[MACE-MPA-0 (machine-learned potential)] AgCuVSO3 (P1) (remark: without LO-TO splitting): maximum zone-center phonon frequency (no LO-TO splitting) = 776 1/cm
[HSE] Pt4 Sc1 Y3 (P4/mmm) (remark: doubtful): density of states within about 0.2 eV of the Fermi energy = 0.406 states/eV per atom
[GAM] D022 VPd3 (I4/mmm), +1.5% shear strain between [100] and [001]: density of states within about 0.2 eV of the Fermi energy = 1.129 states/eV per atom, average vF = 2.503 10⁵ m/s, DOS spin polarization near EF = 44.19 %, largest single-site spin moment (m_max) = 1.896 Bohr magnetons
[WC] RuAu (P-3m1): density of states within about 0.2 eV of the Fermi energy = 0.779 states/eV per atom, average vF = 4.712 10⁵ m/s
[GGA-PBEsol] Cu2 Hg1 Pb1 S1 Se3 (Cm): θD^el = 186.1 K
[HSE] ordered Sr₀.₅Ca₀.₅O (P4/mmm), at p = 8 GPa: calculated smallest direct gap = 4.882 eV
[MACE-MPA-0 (machine-learned potential)] B2 Cs2 O6 Zr1 (R3̄m): mean atomic volume = 17.8 Å³/atom
[TASK] C1 In2 S1 (P4̄m2): hole conductivity effective mass (directional harmonic mean) = 0.315 m_e
[GGA-PBEsol] O2 Te1 Y2 (I4/mmm) (remark: without LO-TO splitting): maximum zone-center phonon frequency (no LO-TO splitting) = 518 1/cm
[GGA-PBEsol] Ir2GaAl (P4/mmm): θD^el = 300.3 K
[r²SCAN] BaSr2S3 (P-3m1): mean atomic volume = 29.4 Å³/atom
[r²SCAN] MoNi (Pmma), on the lattice of MoIr (remark: without LO-TO splitting): maximum zone-center phonon frequency (no LO-TO splitting) = 176 1/cm
[PET-OMat-S (machine-learned potential)] Nb1 Rh1 (P2/m): mean atomic volume = 16.0 Å³/atom; vs lab value: Nb1 Rh1 (P4/mmm): volume 15.38 Å³/atom (diffraction)
[GGA-PBEsol] Ca2 Hg1 N1 Sb1 (P4/mmm): C33 = 112.1 GPa, C44 = 41.09 GPa, Poisson's ratio (Hill) = 0.268, aggregate compressional wave velocity VP = 4.207 km s⁻¹, polycrystalline transverse sound velocity = 2.368 km s⁻¹, θD^el = 283.6 K
[r²SCAN] Cu2 Rh1 (P3̄m1): calculated band gap = 0.00 eV
[rVV10] F (Cmce) (remark: doubtful: it relaxed to a cell whose proportions differ from the given one's by over 8%): lowest optical-branch frequency at the BZ center (negative for an imaginary mode) = 41.67 1/cm